Calculated properties

formula	space group	system	theory	volume [Å³/atom]	measured
C1 N2 Zn1	I-42d, #122	-	PET-OMat-S (machine-learned potential)	14	volume = 13.16 Å³/atom (293 K, diffraction)
Sr4GeSI2	P2/m	-	HSE06	36	-
W2MoS5Se	Cm	-	HSE06+D3(BJ)	17	-
hexagonal CrSi2	-	biaxial ε_∥ = -0.5%, (0001) plane	r2SCAN	11	unstrained CrSi2 (P6422): volume = 12.02 Å³/atom (diffraction)
Ga4 Hf3 Sc1 Ta4	I4mm, #107	-	PBEsol	18	-
Cu1 Hf1 Sc2	P4/mmm, #123	-	HSE06	21	-
wurtzite MgTe	P6_3mc, #186	biaxial ε_∥ = -0.75%, (0001) plane	HSE06	33	unstrained MgTe (P63mc): volume = 32.42 Å³/atom (diffraction)
As1 Li2 Nb1 O6	R-3, #148	-	PBEsol	10	-
Al2 B3 N5	Imm2, #44	-	PET-OMAD-S (machine-learned potential)	8	-
Ag5 Ba2 Bi1 S6	C2/m, #12	-	PBEsol	23	-
Y2ZrN3	P-3m1	at 8 GPa	r2SCAN+D3(BJ)	13	-
ordered LuAgSe1.5S0.5	Cm, #8	P = 2 GPa	PBEsol	22	-